Calculated properties

As measured, Ca4LaO(BO3)3 (Cm) has a volume of 13.01 Å³/atom (diffraction).
Q: What does revPBE+D3 give for Ca4LaO(BO3)3 (Cm)?
A: The volume is 13.0 Å³/atom.

Q: What does r2SCANh give for MoOCl2 (C2/m)?
A: The volume is 20.2 Å³/atom.

In the lab, SrSeO4 (P21/c) shows a volume of 14.52 Å³/atom (diffraction).
Task: estimate the revPBE+D3 result for strontium selenate (P21/c).
Answer: volume 14.9 Å³/atom

In the lab, CuFe2S3 (Pnma) shows a volume of 18.58 Å³/atom (diffraction).
Q: What does DFT-r2SCAN give for cubanite (CuFe2S3) (Pnma)?
A: The volume is 18.4 Å³/atom.

Measurements on TaC (Fm-3m) find a volume of 11.04 Å³/atom (diffraction).
Q: What does DFT-HSE06 give for rocksalt tantalum monocarbide?
A: The volume is 11.0 Å³/atom.

Task: estimate the revPBE+D3 result for C15 ScAl2 (Fd-3m).
Answer: volume 17.2 Å³/atom

Task: estimate the r2SCAN0 result for Rh2FeSn (I4/mmm).
Answer: volume 14.7 Å³/atom

Measurements on FeSO4·H2O (C2/c) find a volume of 10.12 Å³/atom (298 K, diffraction).
Q: What does r2SCAN0 give for kieserite-type FeSO4·H2O?
A: The volume is 10.1 Å³/atom.

Q: What does DFT (LDA) give for alpha-lithium iridate?
A: The volume is 8.6 Å³/atom.

When ZrNi (Cmcm) is measured, the volume is 16.65 Å³/atom (diffraction).
Task: estimate the rev-vdW-DF2 result for B33 ZrNi (Cmcm).
Answer: volume 16.5 Å³/atom

Experimentally, PtPb (P63/mmc) has a volume of 21.49 Å³/atom (diffraction).
Q: What does PET-OMATPES (a learned potential that was trained on r2SCAN), at its own relaxed structure and not DFT's give for PtPb (P63/mmc)?
A: The volume is 22.4 Å³/atom.

As measured, BaSO4 (Pnma) has a volume of 14.44 Å³/atom (diffraction).
Task: estimate the rVV10 result for barium sulfate (Pnma).
Answer: volume 14.6 Å³/atom

In experiments on CdSe (P63mc), the volume is 28.05 Å³/atom (diffraction).
Q: What does HSEsol give for cadmoselite (cadmium selenide)?
A: The volume is 28.0 Å³/atom.

Task: estimate the OFR2 result for CdCl2-type nickel(II) iodide.
Answer: volume 29.2 Å³/atom

Experiment gives K2Zn(CN)4 (Fd-3m) a volume of 22.41 Å³/atom (diffraction).
Q: What does optB86b-vdW give for potassium zinc cyanide (Fd-3m)?
A: The volume is 22.1 Å³/atom.

As measured, Rb(H2SeO3)(HSeO3) (P212121) has a volume of 13.74 Å³/atom (diffraction).
Q: What does B3LYP give for Rb(H2SeO3)(HSeO3) (P212121)?
A: The volume is 15.4 Å³/atom.

When AlOCl (Pmmn) is measured, the volume is 16.71 Å³/atom (diffraction).
Task: estimate the B3LYP result for aluminium oxychloride (Pmmn) (remark: it relaxed far from the starting structure).
Answer: volume 21.4 Å³/atom

Task: estimate the OFR2 result for FeSi-type PtAl.
Answer: volume 14.4 Å³/atom

In the lab, Fe2GeO4 (Fd-3m) shows a volume of 10.63 Å³/atom (diffraction).
Task: estimate the r2SCAN+D4 result for brunogeierite (iron orthogermanate).
Answer: volume 10.4 Å³/atom

In experiments on ZrCr2 (Fd-3m), the volume is 15.65 Å³/atom (diffraction).
Task: estimate the optB88-vdW result for α-ZrCr2.
Answer: volume 15.0 Å³/atom

Experimentally, Pd (Fm-3m) has a volume of 14.75 Å³/atom (diffraction).
Q: What does BLYP give for fcc palladium?
A: The volume is 16.4 Å³/atom.

Q: What does rVV10 give for boron carbide (Cm)?
A: The volume is 7.3 Å³/atom.

In experiments on CsGdCdSe3 (Cmcm), the volume is 31.48 Å³/atom (153 K, diffraction).
Q: What does rVV10 give for CsGdCdSe3 (Cmcm)?
A: The volume is 32.3 Å³/atom.

When Ca(OH)2 (P-3m1) is measured, the volume is 10.96 Å³/atom (diffraction).
Q: What does DFT-PBEsol give for slaked lime (P-3m1)?
A: The volume is 10.5 Å³/atom.

In the lab, Y3Fe5O12 (Ia-3d) shows a volume of 11.85 Å³/atom (diffraction).
Task: estimate the rVV10 result for Y3Fe5O12 (Ia-3d).
Answer: volume 12.0 Å³/atom

Experiment gives Cs3Sb2Br9 (P-3m1) a volume of 37.80 Å³/atom (diffraction).
Task: estimate the BLYP result for Cs3Sb2Br9 (P-3m1).
Answer: volume 45.2 Å³/atom

In the lab, Na2ZnGe2Se6 (I4/mcm) shows a volume of 25.62 Å³/atom (293 K, diffraction).
Q: What does SCAN give for Na2ZnGe2Se6 (I4/mcm)?
A: The volume is 26.2 Å³/atom.

Q: What does rev-vdW-DF2 give for LaPdBi (F-43m)?
A: The volume is 27.4 Å³/atom.

In the lab, LiCrGe2O6 (P21/c) shows a volume of 10.79 Å³/atom (295 K, diffraction).
Task: estimate the DFT-r2SCAN result for LiCrGe2O6 (P21/c).
Answer: volume 10.9 Å³/atom

Measurements on VMoO5 (P4/n) find a volume of 13.30 Å³/atom (diffraction).
Task: estimate the PBE+U result for vanadyl molybdate (P4/n).
Answer: volume 15.3 Å³/atom

Measurements on SrB4O7 (Pmn21) find a volume of 8.37 Å³/atom (diffraction).
Task: estimate the vdW-DF3-opt2 result for strontium tetraborate (Pmn21).
Answer: volume 8.4 Å³/atom

In the lab, Ce2O3 (P321) shows a volume of 15.80 Å³/atom (diffraction).
Task: estimate the B3LYP result for Ce2O3 (P-3m1).
Answer: volume 16.4 Å³/atom